Computed values

MgPd6Sb in P4/mmm; r2SCAN meta-GGA; DOS(E_F) (with SOC): 0.54 per eV per atom
dilithium chromate (Li2CrO4) in R-3; r2SCAN meta-GGA; m_h* (ab plane): 15 m0; c-axis hole effective mass: 14 m0
MnSnTeO6 in P321; r2SCAN+U; volume magnetization μ_0M: 0.18 T [observed: saturation moment per atom = 0.5444 μB (chiral trigonal, MnSb2O6 type, powder, 2.5 K, pulsed-field magnetisation)]
MgMo2O2(PO4)2 in P-1; r2SCAN+U; stiffness matrix element C24: 0.4 GPa; stiffness matrix element C25: 23.4 GPa; stiffness matrix element C26: 22.6 GPa; stiffness matrix element C34: 21.6 GPa; stiffness matrix element C35: -21.3 GPa; stiffness matrix element C36: 7.8 GPa